Compound; Symmetry; Case; Method; Remark; Result; observed
rutile magnesium fluoride; No. 136; +2% isotropic strain within the (001) plane; GW (G0W0@PBE); -; computed lowest direct band-gap energy E_dir 10.99 eV; unstrained MgF2 (P42/mnm): band gap = 12.0 eV
tetragonal PtCu; No. 123; -; PBE; -; volume 14.0 Å³/atom; -
tetragonal KInTe2; No. 140; +4.5% isotropic strain within the (110) plane; PET-MAD-S 1.6 (machine-learned potential); -; "E_strained − E_unstrained 18.61 meV/atom; mean in-plane normal stress in the tension-positive convention 1.765 GPa"; -
NbZr2O6; Immm; -; SevenNet-0 (machine-learned potential); -; volume 11.1 Å³/atom; -
tetragonal AgCuIn; No. 107; -; MACE-MPA-0 (machine-learned potential); -; "G_Hill 15.87 GPa; Young's modulus (Voigt–Reuss–Hill average) 44.67 GPa; stiffness matrix element C11 82.91 GPa; stiffness matrix element C12 77.67 GPa; stiffness matrix element C13 77.27 GPa; stiffness matrix element C33 102.5 GPa"; -
TiNbO4; I-4m2; -0.8% biaxial strain in the (001) plane; PBE; -; "N(E) within ~0.2 eV of EF 0.599 states/eV per atom; spin polarisation near the Fermi level 74.33 %; largest atomic spin magnetic moment 0.459 μ_B; E_strained − E_unstrained 1.292 meV/atom; mean in-plane normal stress in the tension-positive convention -1.881 GPa"; -
hexagonal Mn2BiCl; No. 187; -; HSE06; doubtful: the gap is so narrow that the bands may be crossed or inverted; computed lowest direct band-gap energy E_dir 0.193 eV; -
2H-SiC; P63mc; -; SevenNet-l3i5 (machine-learned potential); without LO-TO splitting; maximum zone-center phonon frequency (no LO-TO splitting) 787 cm-1; SiC (3C (zinc blende), F-43m): highest zone-centre phonon = 797.5 cm⁻¹ (292 K, FTIR reflectance)